DFT results

[WC] Cu4Zn2Sn2CSe7 (P1), close pair (remark: doubtful: it includes the strain energy of another functional's geometry): pair association energy (negative favors association) = 0.083 eV
[MACE-MPA-0 (machine-learned potential)] Y2PdGe (Amm2), (110) surface, 11.5 Å film: surface energy σ = 0.94 J/m^2
[r2SCAN] O7 Sc2 V2 (C2/m, no. 12), point defect S(O) (2-fold site), with 3.57% sulfur: net spin magnetisation per cell = 8 Bohr magnetons, maximum spin magnetic moment on a single atom = 1.088 Bohr magnetons
[LDA] beta-tellurium trioxide, point defect Ta(Te), with 12.5% tantalum (remark: doubtful): net spin magnetisation per cell = 0.189 Bohr magnetons, maximum spin magnetic moment on a single atom = 0.006 Bohr magnetons
[r²SCAN+D3(BJ)] AuAsO4 (I-4), (100) surface, 12.1 Å film: IP = 8.24 eV
[HSE06] Hf2 Mn1 Rh1 (Fm-3m, no. 225), (110) facet, 9.0 Å thick film: magnetic moment = 0.39 Bohr magnetons per atom
[r2SCAN] Sr3TaTi2O9 (P-3m1), neutral Sr-on-Ti antisite, 45-atom cell: electronic DOS in a window of about ±0.4 eV centered on the Fermi energy = 0.146 states/eV per atom
[PBEsol] F1 Rb3 Te1 (Pm-3m, no. 221): calculated largest E_g near the Fermi energy = 2.164 eV, calculated gap between the highest occupied and lowest unoccupied levels = 2.164 eV
[mTASK] Al3 Pt2 (C2/m, no. 12): electronic DOS in a window of about ±0.4 eV centered on the Fermi energy = 0.161 states/eV per atom
[HSE03] Nb5 Te1 (C2/m, no. 12), point defect I(Te), site fraction 1/4: electronic DOS in a window of about ±0.4 eV centered on the Fermi energy = 0.594 states/eV per atom
[PBEsol] Pt1 Sc1 Y1 (P-62m, no. 189): incompressibility = 96 GPa
[LAK] orthorhombic LaGaO3 (Pnma), Al substituting for Ga, 25% Al: calculated largest E_g near the Fermi energy = 4.982 eV, calculated gap between the highest occupied and lowest unoccupied levels = 4.982 eV [experiment: undoped LaGaO3 (Pnma): band gap = 4.4 eV]
[HISS] YNi4GaAl2 (R-3m): calculated VBM–CBM gap = 0.00 eV
[MS1] Hg1 S1 Se2 Zn2 (Imm2, no. 44) (remark: doubtful: it includes the strain energy of another functional's geometry): formation energy from the elements = -0.51 eV/atom
[r2SCAN] Mo3 V5 (P4/mmm, no. 123), point defect Hf(Mo) (site 2 of 2), site fraction 1/12: electronic DOS in a window of about ±0.4 eV centered on the Fermi energy = 1.154 states/eV per atom
[PBEsol+DMFT] CaCr2Se4 (P2/m), Br substituting for Se (4-fold site), 1 in 16: largest screened d-shell local moment in the paramagnetic phase = 4.004 Bohr magnetons, max. instantaneous d moment = 4.103 Bohr magnetons